Relaxed structures from a DFT study of Fe on Y's site in YOF (R-3m)

They can include metastable forms and reference structures, such as a clean host or a free molecule. Learned potentials proposed many of the starting structures, and made any amorphous part.

A periodic cell (F22FeO22Y21, charge -1, atomic moments summing to 3.8 μB), relaxed in r2SCAN with forces of up to 0.15 eV/Å left:
66
Lattice="7.5924 -6.5752 0 -7.5924 -2.1917 6.2998 -1.8981 -7.6711 -6.2998" pbc="T T T"
F 0.052 -8.82 -5.645
Y 3.796 -13.161 -4.594
Y -1.892 -9.863 -4.581
Y 1.911 -9.863 -4.562
O -1.897 -7.664 -4.266
O 1.931 -14.219 -3.971
O 3.794 -11.013 -3.99
O 0.004 -10.945 -3.981
O 1.897 -7.662 -4.011
O 0.021 -13.139 -2.264
O -5.715 -9.867 -2.324
O 1.922 -9.869 -2.323
O 5.681 -9.856 -2.312
O -1.88 -9.725 -2.304
O -3.658 -6.658 -2.27
O -0.098 -6.664 -2.292
Fe -1.957 -7.66 -2.157
Y 3.825 -10.998 -1.724
Y -3.775 -10.907 -1.742
Y -0.006 -10.896 -1.725
Y -5.642 -7.679 -1.715
Y 1.851 -7.686 -1.733
Y 5.678 -7.675 -1.735
Y -0.045 -4.449 -1.711
F 1.953 -12.054 -0.721
F -5.662 -12.043 -0.709
F -1.907 -11.973 -0.749
F -7.573 -8.779 -0.68
F 3.765 -8.808 -0.697
F 1.86 -5.501 -0.724
F -0.032 -2.197 -0.682
F -3.974 -8.883 -0.581
F 0.184 -8.873 -0.568
F -1.905 -5.279 -0.579
F -1.879 -14.152 0.634
F -0.009 -11.059 0.704
F -3.778 -11.029 0.738
F 5.617 -7.701 0.656
F -5.733 -7.613 0.709
F 1.959 -7.614 0.728
F -3.847 -4.371 0.749
F 0.063 -4.374 0.72
F 3.763 -4.381 0.67
F -1.906 -7.657 0.796
Y -1.899 -12.063 1.746
Y -7.587 -8.771 1.729
Y -3.776 -8.752 1.725
Y 3.778 -8.77 1.735
Y -0.03 -8.739 1.72
Y -1.902 -5.498 1.728
Y -5.719 -5.477 1.765
Y 1.912 -5.468 1.773
O -1.894 -9.873 2.294
O 1.856 -9.854 2.296
O -7.607 -6.609 2.343
O -3.821 -6.565 2.315
O 0.023 -6.557 2.307
O -1.884 -3.278 2.299
O -3.799 -8.769 4.023
O -0.021 -8.75 4.028
O -5.717 -5.476 4.029
O -1.894 -5.479 4.012
Y -3.805 -6.566 4.563
Y 0.01 -6.553 4.567
Y -5.714 -3.284 4.565
F -1.904 -7.658 5.637

A periodic cell (F22FeO22Y21, charge +1, atomic moments summing to 3.8 μB), relaxed in r2SCAN with forces of up to 0.11 eV/Å left:
66
Lattice="7.5924 -6.5752 0 -7.5924 -2.1917 6.2998 -1.8981 -7.6711 -6.2998" pbc="T T T"
F -0.013 -8.791 -5.598
Y 3.71 -13.132 -4.676
Y -1.899 -9.896 -4.61
Y 1.896 -9.851 -4.548
O -1.908 -7.564 -4.187
O 1.936 -14.188 -3.953
O 1.892 -7.633 -3.994
O 3.781 -11.076 -3.942
O -0.045 -10.924 -3.921
Fe -1.897 -7.6 -2.353
O 1.96 -9.867 -2.324
O 5.683 -9.832 -2.313
O -1.901 -9.484 -2.281
O -3.534 -6.861 -2.278
O -0.25 -6.921 -2.298
O 0.021 -13.15 -2.241
Y 5.696 -7.643 -1.75
Y 3.852 -10.951 -1.697
Y -3.838 -10.917 -1.714
Y 0.051 -10.913 -1.687
Y -5.676 -7.723 -1.703
Y 1.919 -7.733 -1.703
Y -0.044 -4.345 -1.67
F 1.742 -5.555 -0.852
F 2.044 -12.087 -0.816
F -1.92 -11.874 -0.846
F -5.689 -12.001 -0.679
F -7.555 -8.792 -0.671
F 3.79 -8.812 -0.684
F -0.036 -2.198 -0.677
F -1.881 -5.315 -0.627
F 0.273 -8.95 -0.511
F -4.056 -8.947 -0.529
F -1.861 -14.119 0.601
F 0.011 -11.209 0.683
F 5.672 -7.674 0.682
F -5.755 -7.569 0.69
F 1.998 -7.569 0.729
F 3.687 -4.375 0.655
F 0.075 -4.349 0.716
F -3.771 -11.092 0.789
F -1.903 -7.653 0.782
F -3.818 -4.37 0.753
Y -7.505 -8.744 1.637
Y -3.743 -8.757 1.729
Y 3.784 -8.764 1.737
Y -0.025 -8.711 1.727
Y -1.918 -5.507 1.732
Y -1.89 -12.078 1.758
Y -5.708 -5.475 1.784
Y 1.891 -5.465 1.811
O -1.861 -9.882 2.281
O 1.852 -9.847 2.275
O -3.831 -6.578 2.315
O 0.009 -6.535 2.308
O -1.841 -3.268 2.333
O -7.593 -6.689 2.428
O -3.782 -8.781 4.035
O -0.018 -8.72 4.041
O -1.938 -5.473 4.019
O -5.726 -5.446 4.036
O -3.839 -2.198 3.953
Y -3.829 -6.567 4.55
Y -5.721 -3.268 4.544
Y -0.018 -6.523 4.56
F -1.925 -7.637 5.645

A periodic cell (F22FeO22Y21, charge +3, atomic moments summing to 1.9 μB), relaxed in r2SCAN with forces of up to 0.10 eV/Å left:
66
Lattice="7.5924 -6.5752 0 -7.5924 -2.1917 6.2998 -1.8981 -7.6711 -6.2998" pbc="T T T"
F -0.04 -8.79 -5.587
Y 3.675 -13.093 -4.775
Y 1.862 -9.849 -4.509
O -1.925 -7.613 -4.169
O 2.021 -14.159 -3.877
O 3.782 -11.118 -3.914
O 1.809 -7.62 -3.929
O -0.084 -10.897 -3.831
Fe -1.901 -7.65 -2.442
O 2.007 -9.875 -2.297
O 5.695 -9.797 -2.347
O -1.896 -9.282 -2.255
O 0.036 -13.19 -2.206
O -0.464 -6.865 -2.23
O -3.32 -6.84 -2.182
Y 5.707 -7.625 -1.787
Y -3.954 -11.024 -1.657
Y 3.904 -10.885 -1.665
Y -5.711 -7.785 -1.668
Y 1.996 -7.754 -1.66
Y -0.046 -4.296 -1.678
Y 0.195 -11.013 -1.62
F 1.682 -5.605 -0.973
F 2.137 -12.15 -0.871
F -1.915 -11.743 -0.936
F -5.742 -12.037 -0.654
F -7.564 -8.805 -0.679
F 3.823 -8.794 -0.668
F -0.045 -2.187 -0.69
F -4.032 -8.972 -0.567
F -1.858 -5.187 -0.562
F 0.277 -8.947 -0.546
F -1.888 -14.14 0.583
F 0.038 -11.277 0.664
F 5.696 -7.663 0.678
F -5.746 -7.589 0.677
F 2.055 -7.522 0.744
F 3.638 -4.396 0.665
F 0.169 -4.346 0.693
F -3.821 -11.116 0.812
F -1.917 -7.633 0.771
F -3.822 -4.347 0.782
Y -7.49 -8.72 1.565
Y -0.002 -2.296 1.592
Y -1.895 -12.076 1.75
Y -3.74 -8.76 1.714
Y -0.031 -8.691 1.705
Y -1.932 -5.521 1.739
Y 3.802 -8.762 1.754
Y -5.695 -5.474 1.795
Y 1.899 -5.466 1.862
O -1.855 -9.881 2.234
O 1.841 -9.835 2.252
O -3.841 -6.592 2.311
O 0.009 -6.512 2.304
O -7.605 -6.734 2.431
O -1.793 -3.251 2.391
O -3.776 -8.806 4.009
O -0.028 -8.7 4.023
O -1.979 -5.499 4.035
O -5.742 -5.434 4.02
O -3.865 -2.229 3.96
Y -3.877 -6.598 4.533
Y -0.043 -6.522 4.538
Y -5.755 -3.268 4.517
F -1.959 -7.637 5.611

A periodic cell (F22FeO22Y21, charge -3, atomic moments summing to 2.1 μB), relaxed in r2SCAN with forces of up to 0.11 eV/Å left:
66
Lattice="7.5924 -6.5752 0 -7.5924 -2.1917 6.2998 -1.8981 -7.6711 -6.2998" pbc="T T T"
F 0.088 -8.842 -5.675
Y 1.912 -9.86 -4.566
Y 3.882 -13.163 -4.528
Y -1.889 -9.947 -4.539
O -1.888 -7.819 -4.333
O 0.07 -10.985 -4.01
O 3.762 -10.942 -4.033
O 1.904 -7.675 -4.01
Fe -1.894 -6.812 -2.479
O -1.89 -10.087 -2.358
O 0.019 -13.16 -2.269
O -5.724 -9.892 -2.311
O 1.916 -9.874 -2.321
O 5.676 -9.775 -2.284
O -3.812 -6.592 -2.238
O 0.028 -6.597 -2.249
Y 3.857 -11.002 -1.752
Y -3.764 -10.938 -1.731
Y -0.003 -10.931 -1.724
Y -5.638 -7.692 -1.707
Y 1.86 -7.702 -1.737
Y 5.676 -7.65 -1.717
Y -0.097 -4.437 -1.74
F -5.657 -12.084 -0.707
F 1.898 -12.055 -0.68
F -7.586 -8.786 -0.681
F 3.74 -8.792 -0.694
F 1.905 -5.491 -0.689
F -0.022 -2.199 -0.68
F -1.899 -12.082 -0.643
F -3.965 -8.889 -0.596
F 0.175 -8.875 -0.584
F -1.913 -5.171 -0.447
F -1.879 -14.213 0.623
F 5.588 -7.734 0.64
F -3.776 -11.002 0.71
F -0.024 -11.006 0.712
F -5.717 -7.627 0.72
F 1.936 -7.631 0.727
F -3.905 -4.367 0.736
F 0.096 -4.404 0.733
F 3.798 -4.41 0.669
F -1.912 -7.652 0.837
Y -3.79 -8.761 1.711
Y -0.049 -8.756 1.704
Y 3.774 -8.78 1.737
Y -1.903 -12.115 1.774
Y -7.661 -8.764 1.769
Y -5.713 -5.468 1.757
Y -1.904 -5.519 1.763
Y 1.945 -5.487 1.765
O -1.91 -9.873 2.292
O 1.841 -9.848 2.306
O -3.824 -6.566 2.327
O 0.032 -6.57 2.314
O 3.823 -6.593 2.328
O -7.563 -6.533 2.301
O -1.951 -3.321 2.275
O -3.801 -8.763 4.016
O -0.019 -8.759 4.022
O -5.704 -5.474 4.034
O -1.885 -5.505 4.032
Y -3.816 -6.579 4.583
Y 0.02 -6.568 4.574
Y -5.717 -3.295 4.577
F -1.892 -7.671 5.63

A periodic cell (F22FeO22Y21, charge -2, atomic moments summing to 3 μB), relaxed in r2SCAN with forces of up to 0.14 eV/Å left:
66
Lattice="7.5924 -6.5752 0 -7.5924 -2.1917 6.2998 -1.8981 -7.6711 -6.2998" pbc="T T T"
F 0.072 -8.816 -5.659
Y 3.819 -13.187 -4.578
Y 1.936 -9.874 -4.562
Y -1.904 -9.844 -4.592
O -1.828 -7.637 -4.243
O 3.828 -11.014 -3.98
O 0.01 -10.928 -3.991
O 1.951 -7.706 -4.034
O 0.023 -13.132 -2.275
O 1.943 -9.882 -2.318
O -1.887 -9.842 -2.308
O 5.688 -9.838 -2.31
Fe -2.586 -8.071 -2.282
O -3.774 -6.593 -2.263
O 0.204 -6.476 -2.343
Y -3.803 -10.908 -1.77
Y 3.841 -10.99 -1.716
Y 0.018 -10.902 -1.727
Y -5.657 -7.707 -1.74
Y 1.879 -7.674 -1.728
Y 5.688 -7.668 -1.746
Y -0.017 -4.429 -1.723
F -5.668 -12.061 -0.72
F -1.89 -11.999 -0.741
F 1.91 -12.043 -0.687
F -7.582 -8.769 -0.696
F 3.796 -8.797 -0.68
F -0.025 -2.159 -0.677
F 0.181 -8.849 -0.61
F 1.958 -5.435 -0.625
F -1.884 -5.279 -0.591
F -4 -8.905 -0.495
F -1.885 -14.164 0.629
F 5.642 -7.684 0.644
F -3.766 -11.068 0.702
F -0.021 -10.992 0.693
F -5.734 -7.611 0.723
F 1.942 -7.629 0.708
F -3.854 -4.379 0.723
F 0.064 -4.35 0.706
F 3.828 -4.357 0.701
F -1.908 -7.661 0.835
Y -1.903 -12.062 1.731
Y 3.797 -8.757 1.74
Y -3.773 -8.747 1.747
Y -0.027 -8.733 1.689
Y -5.723 -5.462 1.746
Y -1.9 -5.506 1.704
Y -7.547 -8.753 1.781
Y 1.914 -5.449 1.754
O -1.9 -9.871 2.294
O 1.858 -9.846 2.282
O -3.828 -6.554 2.321
O 3.782 -6.553 2.289
O -7.618 -6.538 2.297
O 0.034 -6.547 2.293
O -1.905 -3.317 2.255
O -3.784 -8.755 4.035
O -0.022 -8.74 4.002
O -5.712 -5.464 4.023
O -1.889 -5.484 3.999
O -3.86 -2.227 3.984
Y -3.8 -6.555 4.57
Y 0.017 -6.542 4.564
Y -5.73 -3.28 4.564
F -1.893 -7.658 5.628

A periodic cell (F22FeO22Y21, atomic moments summing to 4.8 μB), relaxed in r2SCAN with forces of up to 0.11 eV/Å left:
66
Lattice="7.5924 -6.5752 0 -7.5924 -2.1917 6.2998 -1.8981 -7.6711 -6.2998" pbc="T T T"
F 0.024 -8.81 -5.633
Y 3.768 -13.146 -4.624
Y -1.895 -9.894 -4.616
Y 1.901 -9.858 -4.554
O -1.9 -7.655 -4.211
O 1.944 -14.203 -3.96
O 3.784 -11.032 -3.979
O -0.023 -10.936 -3.951
O 1.876 -7.642 -3.993
O 0.026 -13.143 -2.253
O -5.72 -9.866 -2.332
O 1.934 -9.868 -2.32
O 5.683 -9.853 -2.32
O -1.892 -9.595 -2.292
Fe -1.894 -7.674 -2.26
O -3.564 -6.715 -2.269
O -0.217 -6.729 -2.278
Y 3.844 -10.994 -1.716
Y -3.808 -10.915 -1.729
Y 0.024 -10.906 -1.708
Y -5.637 -7.692 -1.711
Y 1.87 -7.703 -1.72
Y 5.68 -7.666 -1.742
Y -0.053 -4.427 -1.706
F 1.987 -12.065 -0.757
F -1.913 -11.925 -0.785
F 1.813 -5.528 -0.772
F -5.673 -12.025 -0.7
F -7.564 -8.781 -0.676
F 3.772 -8.81 -0.697
F -0.037 -2.207 -0.682
F -3.987 -8.9 -0.569
F 0.205 -8.889 -0.555
F -1.897 -5.269 -0.574
F -1.876 -14.154 0.626
F 0.002 -11.101 0.697
F 5.641 -7.695 0.664
F -5.735 -7.604 0.699
F 1.976 -7.601 0.733
F 0.076 -4.37 0.717
F 3.728 -4.376 0.668
F -3.786 -11.043 0.761
F -1.904 -7.656 0.785
F -3.839 -4.367 0.758
Y -1.897 -12.065 1.746
Y -7.556 -8.754 1.679
Y -3.767 -8.752 1.726
Y 3.784 -8.768 1.734
Y -0.029 -8.732 1.725
Y -1.908 -5.504 1.733
Y -5.712 -5.476 1.771
Y 1.907 -5.47 1.788
O -1.885 -9.876 2.289
O 1.857 -9.85 2.291
O -3.824 -6.572 2.318
O 0.02 -6.551 2.31
O -1.86 -3.276 2.318
O -7.598 -6.638 2.361
O -3.799 -8.778 4.025
O -0.022 -8.741 4.035
O -5.724 -5.47 4.03
O -1.911 -5.477 4.02
Y -3.817 -6.569 4.562
Y 0 -6.545 4.563
Y -5.718 -3.281 4.554
F -1.916 -7.654 5.644

A periodic cell (F22FeO22Y21, charge +2, atomic moments summing to 2.9 μB), relaxed in r2SCAN with forces of up to 0.14 eV/Å left:
66
Lattice="7.5924 -6.5752 0 -7.5924 -2.1917 6.2998 -1.8981 -7.6711 -6.2998" pbc="T T T"
F -0.039 -8.785 -5.58
Y 3.673 -13.105 -4.711
Y -1.894 -9.933 -4.66
Y 1.883 -9.853 -4.531
O -1.93 -7.573 -4.168
O 1.876 -7.632 -3.985
O 1.959 -14.182 -3.927
O 3.781 -11.083 -3.936
O -0.063 -10.919 -3.88
Fe -1.907 -7.595 -2.419
O 1.989 -9.867 -2.318
O 5.692 -9.82 -2.323
O -1.805 -9.292 -2.282
O -0.302 -6.951 -2.272
O -3.467 -6.832 -2.268
O 0.034 -13.177 -2.221
Y 5.692 -7.637 -1.762
Y -3.932 -10.987 -1.676
Y 0.146 -10.967 -1.654
Y 3.878 -10.926 -1.685
Y -5.682 -7.745 -1.693
Y 1.936 -7.742 -1.69
Y -0.045 -4.334 -1.67
F -1.918 -11.76 -0.955
F 1.721 -5.574 -0.889
F 2.08 -12.103 -0.836
F -5.731 -12.012 -0.664
F -7.555 -8.8 -0.667
F 3.802 -8.807 -0.674
F -0.041 -2.197 -0.675
F -4.03 -8.962 -0.561
F -1.872 -5.268 -0.598
F 0.305 -8.984 -0.499
F -1.873 -14.118 0.587
F 0.013 -11.279 0.667
F 5.687 -7.67 0.688
F -5.745 -7.578 0.677
F 2.014 -7.55 0.738
F 3.662 -4.379 0.662
F 0.105 -4.346 0.712
F -3.784 -11.118 0.778
F -1.906 -7.641 0.778
F -3.814 -4.357 0.775
Y -7.48 -8.735 1.609
Y -3.739 -8.761 1.717
Y 3.785 -8.761 1.742
Y -0.03 -8.697 1.722
Y -1.929 -5.51 1.741
Y -1.89 -12.08 1.764
Y -5.705 -5.48 1.793
Y 1.89 -5.466 1.834
O -1.858 -9.885 2.261
O 1.839 -9.846 2.266
O -3.837 -6.588 2.314
O 0.003 -6.52 2.312
O -7.596 -6.722 2.437
O -1.807 -3.249 2.383
O -3.785 -8.797 4.022
O -0.03 -8.708 4.041
O -1.971 -5.492 4.038
O -5.738 -5.442 4.032
O -3.863 -2.21 3.956
Y -3.862 -6.595 4.545
Y -5.748 -3.266 4.531
Y -0.031 -6.52 4.552
F -1.946 -7.641 5.64

A periodic cell (F22FeO22Y21, charge +1, atomic moments summing to 3.8 μB), relaxed in r2SCAN:
66
Lattice="7.5924 -6.5752 0 -7.5924 -2.1917 6.2998 -1.8981 -7.6711 -6.2998" pbc="T T T"
F -0.055 -8.754 -5.612
Y 3.693 -13.086 -4.678
Y -1.91 -9.937 -4.656
Y 1.876 -9.823 -4.567
O -1.923 -7.624 -4.137
O 1.938 -14.168 -3.966
O 3.758 -11.015 -3.993
O -0.042 -10.918 -3.951
O 1.863 -7.605 -4.01
O 5.674 -9.817 -2.358
Fe -1.912 -7.65 -2.381
O 0.011 -13.135 -2.26
O 1.94 -9.834 -2.337
O -1.894 -9.495 -2.33
O -3.509 -6.721 -2.301
O -0.286 -6.738 -2.311
Y 5.675 -7.634 -1.772
Y -3.865 -10.917 -1.732
Y 0.055 -10.902 -1.712
Y 3.848 -10.937 -1.73
Y -5.666 -7.692 -1.725
Y 1.881 -7.689 -1.727
Y -0.068 -4.38 -1.727
F 2.016 -12.063 -0.834
F -1.929 -11.863 -0.842
F 1.767 -5.522 -0.836
F -5.717 -11.981 -0.694
F -7.564 -8.762 -0.687
F 3.786 -8.777 -0.704
F -0.055 -2.196 -0.699
F -4.018 -8.895 -0.589
F 0.217 -8.885 -0.568
F -1.908 -5.209 -0.588
F -1.891 -14.168 0.621
F 3.692 -4.357 0.646
F 0.006 -11.127 0.655
F -3.802 -11.036 0.749
F -5.748 -7.564 0.67
F -1.917 -7.628 0.739
F 1.979 -7.562 0.713
F 5.682 -7.647 0.679
F 0.08 -4.354 0.697
F -3.862 -4.338 0.74
Y -7.514 -8.699 1.634
Y -1.907 -12.041 1.72
Y -3.76 -8.73 1.7
Y -0.04 -8.697 1.7
Y 3.773 -8.746 1.717
Y -1.937 -5.494 1.715
Y 1.884 -5.456 1.786
Y -5.715 -5.442 1.76
O -1.883 -9.854 2.254
O 1.838 -9.818 2.267
O -3.84 -6.557 2.295
O -0.006 -6.523 2.297
O -1.863 -3.263 2.311
O -7.604 -6.626 2.35
O -3.845 -2.178 3.942
O -3.804 -8.763 4.003
O -0.037 -8.708 4.024
O -1.949 -5.459 4.017
O -5.742 -5.436 4.009
Y -3.85 -6.556 4.534
Y -0.028 -6.517 4.543
Y -5.742 -3.254 4.528
F -1.942 -7.63 5.632

A periodic cell (F22FeO22Y21, charge -1, atomic moments summing to 3.9 μB), relaxed in r2SCAN with forces of up to 0.20 eV/Å left:
66
Lattice="7.5924 -6.5752 0 -7.5924 -2.1917 6.2998 -1.8981 -7.6711 -6.2998" pbc="T T T"
F 0.048 -8.811 -5.651
Y 3.795 -13.166 -4.6
Y -1.899 -9.861 -4.575
Y 1.907 -9.863 -4.574
O -1.901 -7.668 -4.257
O 3.794 -11.016 -3.997
O 0.002 -10.948 -4
O 1.894 -7.658 -4.017
O 0.013 -13.138 -2.275
O -5.721 -9.865 -2.335
O 1.919 -9.871 -2.334
O 5.678 -9.864 -2.31
O -1.895 -9.75 -2.326
O -3.686 -6.669 -2.278
O -0.096 -6.669 -2.294
Fe -1.904 -7.537 -2.153
Y -3.772 -10.899 -1.756
Y 3.813 -11.006 -1.73
Y -0.024 -10.891 -1.739
Y -5.649 -7.681 -1.724
Y 1.859 -7.694 -1.738
Y 5.681 -7.674 -1.743
Y -0.04 -4.433 -1.716
F 1.941 -12.052 -0.72
F -5.669 -12.045 -0.716
F -1.915 -11.985 -0.745
F -7.58 -8.782 -0.692
F 3.761 -8.807 -0.711
F 1.856 -5.502 -0.729
F -0.026 -2.196 -0.698
F -3.985 -8.887 -0.583
F 0.18 -8.869 -0.582
F -1.901 -5.349 -0.625
F -1.874 -14.162 0.631
F 5.618 -7.703 0.644
F -0.017 -11.053 0.697
F -3.783 -11.032 0.734
F -5.743 -7.615 0.697
F 1.955 -7.62 0.717
F -3.833 -4.378 0.719
F 0.041 -4.375 0.702
F 3.766 -4.383 0.659
F -1.906 -7.664 0.792
Y -1.903 -12.067 1.739
Y -7.589 -8.771 1.706
Y -3.775 -8.755 1.712
Y 3.78 -8.771 1.724
Y -0.033 -8.745 1.708
Y -5.72 -5.479 1.749
Y -1.904 -5.5 1.714
Y 1.909 -5.47 1.762
O -1.898 -9.881 2.289
O 1.86 -9.86 2.28
O -7.607 -6.612 2.338
O -3.826 -6.567 2.301
O 0.021 -6.558 2.293
O 3.821 -6.552 2.312
O -1.896 -3.284 2.283
O -3.799 -8.769 4.015
O -0.019 -8.752 4.012
O -5.718 -5.479 4.018
O -1.897 -5.482 3.997
Y -3.805 -6.564 4.553
Y 0.006 -6.553 4.554
Y -5.712 -3.286 4.552
F -1.9 -7.66 5.627

A periodic cell (F22FeO22Y21, charge -1, atomic moments summing to 3.9 μB), relaxed in r2SCAN with forces of up to 0.20 eV/Å left:
66
Lattice="7.5924 -6.5752 0 -7.5924 -2.1917 6.2998 -1.8981 -7.6711 -6.2998" pbc="T T T"
F -0.015 -8.787 -5.634
Y 3.763 -13.153 -4.603
Y -1.918 -9.893 -4.609
Y 1.89 -9.87 -4.572
O -1.939 -7.691 -4.097
O 3.782 -10.998 -4.011
O -0.025 -10.944 -4
O 1.904 -7.7 -4.047
O -0.012 -13.142 -2.286
O -5.734 -9.88 -2.318
O 1.906 -9.885 -2.326
O 5.666 -9.855 -2.33
O -1.922 -9.832 -2.29
O -3.78 -6.605 -2.276
O 0.091 -6.535 -2.349
Fe -2.382 -7.949 -2.173
Y -3.829 -10.972 -1.757
Y 5.658 -7.682 -1.759
Y 3.813 -10.982 -1.729
Y -0.006 -10.914 -1.728
Y -5.718 -7.682 -1.731
Y 1.842 -7.678 -1.743
Y -0.05 -4.449 -1.742
F -5.721 -12.06 -0.71
F 1.891 -12.059 -0.701
F -1.929 -12.044 -0.732
F -7.613 -8.78 -0.714
F -3.89 -8.822 -0.666
F 3.775 -8.797 -0.695
F 1.902 -5.467 -0.667
F -0.047 -2.182 -0.683
F 0.143 -8.854 -0.615
F -1.919 -5.3 -0.609
F -1.914 -14.241 0.653
F -3.808 -11.014 0.666
F -0.042 -11.013 0.68
F -5.744 -7.665 0.686
F 5.633 -7.682 0.661
F 1.926 -7.633 0.707
F -3.871 -4.378 0.715
F 0.032 -4.375 0.699
F 3.775 -4.378 0.685
F -1.93 -7.667 0.784
Y -1.922 -12.07 1.716
Y -3.801 -8.762 1.707
Y 3.76 -8.774 1.722
Y -0.054 -8.747 1.685
Y -5.743 -5.477 1.736
Y -1.931 -5.514 1.692
Y 1.884 -5.473 1.744
Y -7.601 -8.778 1.768
O -1.927 -9.882 2.272
O 1.841 -9.855 2.281
O -7.635 -6.575 2.276
O -3.853 -6.572 2.291
O -0.003 -6.561 2.29
O 3.788 -6.565 2.305
O -1.915 -3.298 2.272
O -3.815 -8.768 3.995
O -0.049 -8.761 3.997
O -5.741 -5.478 4.005
O -1.931 -5.497 3.992
Y -3.841 -6.579 4.546
Y -5.746 -3.289 4.548
Y -0.021 -6.57 4.553
F -1.932 -7.666 5.618

A periodic cell (F22FeO22Y21, charge -2, atomic moments summing to 3 μB), relaxed in r2SCAN with forces of up to 0.14 eV/Å left:
66
Lattice="7.5924 -6.5752 0 -7.5924 -2.1917 6.2998 -1.8981 -7.6711 -6.2998" pbc="T T T"
F 0.127 -8.862 -5.673
Y -1.877 -9.865 -4.563
Y 1.937 -9.884 -4.566
Y 3.834 -13.188 -4.545
O -1.876 -7.69 -4.507
O 0.034 -10.968 -3.995
O 3.823 -10.997 -3.998
O 1.93 -7.691 -4.016
O 0.036 -13.151 -2.266
O -5.704 -9.889 -2.314
O 1.935 -9.895 -2.326
O 5.7 -9.863 -2.293
O -1.879 -9.808 -2.313
Fe -1.853 -7.671 -2.318
O -3.732 -6.63 -2.285
O -0.013 -6.634 -2.28
Y 3.84 -11.038 -1.728
Y -3.753 -10.916 -1.746
Y -0.003 -10.909 -1.738
Y -5.615 -7.688 -1.723
Y 1.869 -7.709 -1.737
Y 5.693 -7.685 -1.717
Y -0.031 -4.467 -1.712
F -5.615 -12.083 -0.719
F 1.941 -12.059 -0.69
F -1.886 -11.991 -0.743
F -7.567 -8.793 -0.681
F 3.757 -8.828 -0.704
F 1.896 -5.506 -0.695
F -0.008 -2.202 -0.679
F -3.957 -8.884 -0.58
F 0.196 -8.891 -0.574
F -1.886 -5.32 -0.584
F -1.86 -14.123 0.621
F 5.585 -7.743 0.639
F -0.002 -11.053 0.721
F -3.751 -11.027 0.717
F -5.72 -7.631 0.724
F 1.958 -7.64 0.721
F -3.83 -4.396 0.739
F 0.068 -4.392 0.724
F 3.795 -4.4 0.682
F -1.884 -7.68 0.831
Y -3.76 -8.767 1.725
Y -0.018 -8.756 1.719
Y 3.791 -8.791 1.738
Y -1.882 -5.514 1.726
Y -1.882 -12.08 1.754
Y -7.584 -8.794 1.752
Y -5.706 -5.492 1.769
Y 1.934 -5.488 1.771
O -1.885 -9.89 2.308
O 1.87 -9.873 2.298
O -7.59 -6.6 2.342
O -3.806 -6.577 2.319
O 0.049 -6.575 2.308
O 3.819 -6.591 2.317
O -1.89 -3.304 2.289
O -3.785 -8.78 4.026
O -0.001 -8.771 4.023
O -5.693 -5.496 4.037
O -1.864 -5.501 4.004
Y -3.776 -6.58 4.57
Y 0.031 -6.571 4.578
Y -5.696 -3.302 4.573
F -1.885 -7.676 5.63

A periodic cell (F22FeO22Y21, charge -2, atomic moments summing to 3 μB), relaxed in r2SCAN with forces of up to 0.16 eV/Å left:
66
Lattice="7.5924 -6.5752 0 -7.5924 -2.1917 6.2998 -1.8981 -7.6711 -6.2998" pbc="T T T"
F 0.116 -8.859 -5.634
Y 3.847 -13.183 -4.5
Y -1.873 -9.9 -4.539
Y 1.936 -9.88 -4.534
O -1.871 -7.723 -4.392
O 0.041 -10.978 -3.972
O 3.816 -10.994 -3.964
O 1.924 -7.688 -3.979
O -5.704 -9.891 -2.287
O 1.93 -9.889 -2.295
O 5.699 -9.854 -2.255
O -1.879 -9.832 -2.325
Fe -1.885 -7.357 -2.282
O 0.028 -13.152 -2.232
O -3.78 -6.622 -2.213
O 0.023 -6.625 -2.229
Y 3.831 -11.021 -1.697
Y -3.739 -10.907 -1.723
Y -0.012 -10.898 -1.708
Y -5.639 -7.694 -1.675
Y 1.884 -7.709 -1.698
Y 5.699 -7.682 -1.687
Y -0.025 -4.451 -1.687
F -5.624 -12.081 -0.685
F -1.889 -11.996 -0.697
F 3.761 -8.829 -0.665
F 1.914 -5.493 -0.658
F 1.92 -12.045 -0.645
F -7.567 -8.797 -0.639
F -1.888 -5.33 -0.555
F -0.003 -2.21 -0.65
F -3.971 -8.901 -0.541
F 0.202 -8.888 -0.54
F -1.855 -14.145 0.665
F 5.599 -7.74 0.673
F 0.069 -4.405 0.747
F 3.811 -4.403 0.718
F -3.754 -11.034 0.762
F -0.013 -11.041 0.753
F -5.721 -7.631 0.757
F 1.964 -7.636 0.753
F -3.828 -4.399 0.771
F -1.889 -7.677 0.86
Y -0.021 -8.762 1.749
Y -1.884 -12.081 1.795
Y -7.592 -8.785 1.794
Y -3.766 -8.77 1.756
Y 3.794 -8.79 1.768
Y -5.703 -5.488 1.792
Y -1.884 -5.523 1.759
Y 1.941 -5.491 1.802
O -1.887 -9.885 2.339
O 1.872 -9.87 2.327
O 0.049 -6.578 2.34
O -1.893 -3.312 2.31
O -7.58 -6.587 2.369
O -3.807 -6.58 2.353
O 3.829 -6.592 2.355
O -1.864 -5.5 4.037
O -3.777 -8.78 4.062
O 0.002 -8.769 4.057
O -5.689 -5.488 4.067
Y -3.778 -6.579 4.605
Y 0.028 -6.572 4.606
Y -5.69 -3.3 4.604
F -1.876 -7.673 5.672
